formula	space group	functional	volume [Å³/atom]	measured
PbInPuCl6	P-31c	r2SCAN+rVV10	32.8	-
La7GaCl12	R-3, No. 148	r2SCAN+rVV10	30.6	-
Ti4InC2Se	P-6m2, No. 187	r2SCAN	14.2	-
Ca5Pt2Sn5	C2/m, No. 12	r2SCAN	25.7	-
La2Mg3Ag	Pmm2, No. 25	r2SCAN	27.1	-
CmSb5O12	R-3m, No. 166	r2SCAN	13.9	-
NaLiLa2Ti4O12	P1, No. 1	r2SCAN	11.6	-
K3PuO4(OH)2·2H2O	P21/c, No. 14	r2SCAN	12.1	-
ZnS	R3m, No. 160	r2SCAN	19.6	volume = 19.78 Å³/atom (48-layer polytype, diffraction)
Ta3VCr7Al	P3m1	r2SCAN	13.6	-
Na3PrNd2Te6	C2/m	r2SCAN+rVV10	33.0	-
Na4CrV3O8	C2/m, No. 12	r2SCAN+U	10.4	-
CaScAg6	C2/m, No. 12	r2SCAN	19.1	-
CuUCl5	C2/c	r2SCAN+U	30.2	-
Cu5Au6In	P2/m, No. 10	r2SCAN	15.3	-
ICl	P21/c, No. 14	r2SCAN+rVV10	33.2	volume = 35.72 Å³/atom (diffraction)